According to DFT-PBEsol, A15 V3Pt (external pressure of 6 GPa) has a cell volume per atom of 13.1 Å³ per atom. In the lab, V3Pt (Pm-3n) at ambient pressure shows a volume of 13.95 Å³/atom (diffraction). According to DFT-HSE06, MnCoFe2Ni2 (P2/m) (on the lattice of MnCoPt2Ni2) has a calculated band gap of 0.00 eV. At the DFT-PBEsol level, orthorhombic Nb4Co (Ibam) (lattice fixed to that of Zr4Co) shows a DOS near EF (about ±0.2 eV) of 1.380 states/eV per atom. At the MACE-MPA-0 (machine-learned potential) level, tetragonal Al4SnSb2Se (I-42m) (lattice fixed to that of Ga4SnSb2Se) shows an isotropic shear modulus μ (Hill approximation) of 21.40 GPa, a Young's modulus (Voigt–Reuss–Hill average) of 56.19 GPa, an elastic constant C11 of 69.77 GPa, an elastic constant C12 of 41.69 GPa, an elastic constant C13 of 39.17 GPa and an elastic constant C33 of 70.72 GPa.